First-principles data

DFT (PBEsol) predicts that LiCs2SbI6 (space group Fm-3m) has an effective mass of electrons of 0.33 m0.
DFT (PBE) predicts that TiZrBa2O6 (space group Fm-3m) has a total (electronic + ionic) dielectric constant of 389.1.
CHGNet 0.3.0+D3(BJ) (machine-learned potential) gives Ga6AlInP8 (space group Pm) (-0.8% uniaxial strain along [010]) a strain energy of 0.183 meV/atom and a stress along the uniaxial loading direction (positive for tension) of -0.360 GPa.
DFT (PBEsol) predicts that ordered NbS1.5Te0.5 (space group P3m1) has an electronic density of states near the Fermi level (within about 0.2 eV) of 0.954 states/eV per atom.
DFT (PBE) gives ZrMoO5 (space group I4mm) a mean atomic volume of 19.9 Å³/atom.
AM05 predicts that bcc elemental potassium has a stiffness matrix element C44 of 4.02 GPa, a Hill-averaged Poisson ratio of 0.313, a longitudinal sound speed in the polycrystalline material of 3.322 km/s, a shear sound speed (polycrystalline) of 1.732 km/s and a Debye temperature from elastic constants of 144.4 K. Experiment gives it a C44 of 1.9 GPa, a Poisson's ratio of 0.35 (bcc), a longitudinal speed of sound of 2600 m/s, a transverse speed of sound of 1230 m/s (at 12 MHz) and a Debye temperature of 91 K (calorimetric, limit T to 0 K).
CHGNet 0.3.0 (machine-learned potential) gives RhCo (space group R-3m) (+1% uniaxial strain along [11-20]) a strain energy of 0.523 meV/atom and a stress along the uniaxial loading direction (positive for tension) of 1.332 GPa.
DFT (PBEsol) gives B1 indium mononitride (on the lattice of ScN) a theoretical direct band gap of 2.123 eV. Measurements on unstrained InN (P63mc) find a band gap of 0.7 eV (approximate).